## hexagonal sodium antimonide (P63/mmc)
QSGW results
calculated lowest direct bandgap: 1.653 eV
observed: band gap 1.1 eV (α)

## ordered Mg0.5Zn0.5Se (Pmn21)
B3PW91 results
calculated lowest direct bandgap: 2.700 eV

## InCdGaF6 (P312)
evGW0@r2SCAN results
calculated lowest direct bandgap: 6.091 eV

## AlPS4 (aluminum thiophosphate) (I-4), (001) in-plane biaxial strain of -2%
r2SCAN+D4 results
calculated lowest direct bandgap: 3.044 eV

## Ba2HfPtO6 (Fm-3m)
M05 results
calculated lowest direct bandgap: 4.819 eV

## HP-bismuth trioxide
r²SCAN results
calculated lowest direct bandgap: 2.107 eV
observed: Bi2O3 (β, tetragonal, P-421c): band gap 2.58 eV

## Rb2HfF4Cl2 (C2/m)
TM results
calculated lowest direct bandgap: 5.869 eV

## rhombohedral BiFeO3 (R3c), -0.5% uniaxial strain along [0001]
HSE06 results
calculated lowest direct bandgap: 3.541 eV
maximum local spin moment: 4.064 Bohr magnetons
observed: BiFeO3 (R3c): ordered moment 3.9 μB (for Fe, give or take 0.2, including the spin that spreads onto neighbouring oxygen, at 5 K, by inelastic neutron scattering, on a single crystal)

## TaNO (I41md), (001) in-plane biaxial strain of -1.5%
HSE06 results
calculated lowest direct bandgap: 3.199 eV
observed: unstrained TaNO (C2/m): smallest direct gap 2.59 eV (powder, optical)

## LiYS2 (P4/mmm)
TPSS results
calculated lowest direct bandgap: 0.512 eV

## ZnAl2SnN4 (I-4)
HISS results
calculated lowest direct bandgap: 3.863 eV

## MgTlCl3 (Pm-3m)
PBEsol results
calculated lowest direct bandgap: 4.193 eV

## In2C3N6 (C2/m), in the Y2C3N6 lattice
DD-RSH-CAM+SOC results
calculated lowest direct bandgap: 2.299 eV

## CuCOBr (Pmn21)
HSE06+D3 results
calculated lowest direct bandgap: 4.021 eV

## In3BN4 (P-43m)
HISS results
calculated lowest direct bandgap: 2.176 eV
Hill-averaged shear modulus G_H: 97.17 GPa
E_VRH: 250.7 GPa
C11: 288.4 GPa
C12: 154.3 GPa
C44: 124.6 GPa

## orthorhombic yttrium indium oxide, (010) in-plane biaxial strain of -1.6%
HSE06 results
calculated lowest direct bandgap: 4.357 eV

## Ta2O5 (tantalum(V) oxide) (C2/m)
PBEsol results
remark: doubtful: a label or description may not fit the structure that was computed
calculated lowest direct bandgap: 3.296 eV
observed: Ta2O5 (Amm2): band gap 4.0 eV (powder, diffuse reflectance)

## Na2LaO6I (R-3), (11-20) in-plane biaxial strain of +1%
HSE06 results
calculated lowest direct bandgap: 4.494 eV

## Na2CdZnF6 (Fm-3m)
HLE17 results
calculated lowest direct bandgap: 5.212 eV

## BaCN2 (barium cyanamide) (R-3m), (0001) in-plane biaxial strain of +0.5%
GW (G₀W₀@r2SCAN) results
calculated lowest direct bandgap: 5.741 eV

## Ba3In3Ge2SbO14 (P321)
HSE06 results
calculated lowest direct bandgap: 4.365 eV

## SrCd2P2 (P-3m1)
HSE06 results
calculated lowest direct bandgap: 1.388 eV
observed: band gap 1.29 eV (a direct gap, at 298 K, by photoluminescence, on a powder)

## ordered Al0.25Ga0.75O (C2)
EV93 results
calculated lowest direct bandgap: 2.641 eV

## Sr2CdBi2 (Cmc21)
LDA results
remark: doubtful: the gap is so narrow that the bands may be crossed or inverted
calculated lowest direct bandgap: 0.020 eV